Simulation summary

crystal, space group, case, experiment, method, remark, result
Cd1 Pb2 S3, Immm, +3% biaxial strain in the (001) plane, -, DD-RSH-CAM, -, theoretical min. direct gap 1.696 eV
C2 Hf1 W2, R-3m, -, -, PBEsol, -, V/N 12.1 Å³ per atom
Al2 Ni1 Pt1, P4/mmm, -, -, mBEEF, -, theoretical E_gap 0.00 eV
Li2Zn2AsP, Cm, -, -, DD-r2SCANH, -, theoretical E_gap 1.83 eV
Cd2 Pb4 Se5 Te1, P-3m1, +1.5% biaxial strain in the (0001) plane, -, WC, -, V/N 27.4 Å³ per atom
Ba3 F3 N1, Pm-3m, -, -, r²SCAN, -, theoretical min. direct gap 0.941 eV
SrCaF4, R-3m, -, "SrCaF4 (alloy, Fm-3m): thermal conductivity 3.38 W/(m K) (295 K)", PBEsol, -, wavenumber of the lowest-lying optical phonon at the Brillouin zone centre (negative if imaginary) 115.0 cm-1; lattice thermal conductivity (κ_xx + κ_yy + κ_zz)/3 at 300 K 4.559 W/(m·K); phonon thermal conductivity perpendicular to the c-axis at 300 K 4.572 W/(m·K); c-axis phonon thermal conductivity κ_ph at T = 300 K 4.533 W/(m·K); Tr(κ_L)/3 at 300 K with zero isotopic mass variance 4.566 W/(m·K)
Fe3 Ga1, Immm, "+2% uniaxial strain along [010], other dimensions held", -, HSE06, without LO-TO splitting, top zone-centre optical mode 262 cm-1